Formula; Space group; Case; Functional; Remark; Electron effective mass [m_e]; measured
rhombohedral Ga3AlN4 (gallium aluminum nitride); R-3m, no. 166; (0001)-plane biaxial strain: -0.75%; PBE; -; 0.26; -
rhombohedral Ti3Si3N8; R3, no. 146; -; PBE; -; 1.65; -
orthorhombic SnSiO4; C2221, no. 20; -; PBE+D3(BJ); -; 0.57; -
monoclinic LaCuSTe; P21/c, no. 14; (010)-plane biaxial strain: +1.5%; r²SCAN; -; 0.40; -
GaIn6P7; R3m; -; r²SCAN; -; 0.11; -
trigonal W3MoSSe7; P3m1, no. 156; (0001)-plane biaxial strain: +1%; optB88-vdW; -; 0.48; -
tetragonal KLiSnN2 (potassium lithium tin nitride); P-4m2, no. 115; (100) in-plane biaxial strain of +1%, no out-of-plane cell relaxation; PBEsol; -; 0.19; -
InSbSeTe2; -; sheet, +3% biaxial strain in its plane; PW91; -; 0.33; -
orthorhombic manganese silicon nitride (MnSiN2); Pna21, no. 33; (010)-plane biaxial strain: -1%; PBEsol; -; 3.69; -
rhombohedral InScAsCl; R3m, no. 160; -; rev-vdW-DF2; -; 1.17; -
BaSr2P2O8; R-3m; -; PBE; -; 0.43; -
rhombohedral In2Al3As5 (indium aluminum arsenide); R3m, no. 160; (0001)-plane biaxial strain: +3%; PBE+SOC; -; 0.05; -
trigonal InGaAlAs3 (indium gallium aluminum arsenide); P3m1, no. 156; -; mBJ; -; 0.10; -
triclinic Li2H6SeSO10; P1, no. 1; -; vdW-DF-C09; -; 0.89; -
monoclinic lithium niobate (LiNbO3); P21/c, no. 14; +3% uniaxial deformation along [010]; PBEsol; doubtful; 2.80; -
cuprite (copper(I) oxide); -; (001)-plane biaxial strain: +2.4%; LDA; -; 0.95; unstrained Cu2O (cuprite, Pn-3m): electron mass 0.99 m_e